Simulation summary

r2SCAN+rVV10 run on Ge2TiZr (space group Pmma) finished: calculated electronic band gap = 0.00 eV
RPBE run on LaScFe4 (space group F-43m) finished: calculated electronic band gap = 0.00 eV
GGA-PBE run on CdHgSTe (space group Pmm2), -0.5% biaxial strain in the (001) plane finished: calculated electronic band gap = 0.00 eV
optB88-vdW run on MgS2Zn (space group P4/mmm) finished: calculated electronic band gap = 0.00 eV
GW (G0W0@LDA) run on Mo2Se3Te (space group P3m1), -1.2% (0001) biaxial strain finished: calculated electronic band gap = 0.94 eV; vs experiment: Mo2Se3Te (alloy, P63/mmc): optical gap 1.42 eV (1 layer, photoluminescence peak)
WC run on NbO6Zr2 (space group P-3m1) finished: calculated electronic band gap = 0.00 eV
PW91 run on GaAlAs2 (space group P-4m2) finished: calculated electronic band gap = 1.13 eV
GGA-PBEsol run on B20 GeRu, -1% (111) biaxial strain (remark: doubtful: the gap is so narrow that the bands may be crossed or inverted) finished: calculated electronic band gap = 0.13 eV; vs experiment: unstrained GeRu (B20 cubic, P213): band gap 0.15 eV (ceramic, electrical resistivity)
GGA-PBEsol run on Co2Ni3Pd (space group P3m1) finished: calculated electronic band gap = 0.00 eV
PBE+D3(BJ) run on AlGa2In2P5 (space group R3m), P = 1.5 GPa finished: calculated electronic band gap = 0.94 eV
HSE06 run on delafossite copper aluminum dioxide (space group R-3m) finished: calculated electronic band gap = 3.51 eV
GLLB-SC run on O4RhTa (space group I41md) finished: calculated electronic band gap = 2.13 eV
PBE0@PBE run on w-boron nitride (space group P63mc) finished: calculated electronic band gap = 7.24 eV; vs experiment: BN (hexagonal, P63/mmc): band gap 6.4 eV (approximate)
PBE0@PBE run on alpha-trisilicon tetranitride (space group P31c), +2.4% strain along the [11-20] axis, no transverse cell relaxation finished: calculated electronic band gap = 6.55 eV; vs experiment: unstrained Si3N4 (P31c): optical gap 5.6 eV (powder, diffuse reflectance edge)
GGA-PBEsol run on GeSi3 (space group P-3m1) finished: calculated electronic band gap = 0.28 eV
PW91 run on rhombohedral perovskite potassium metaniobate, P = 6 GPa finished: calculated electronic band gap = 1.86 eV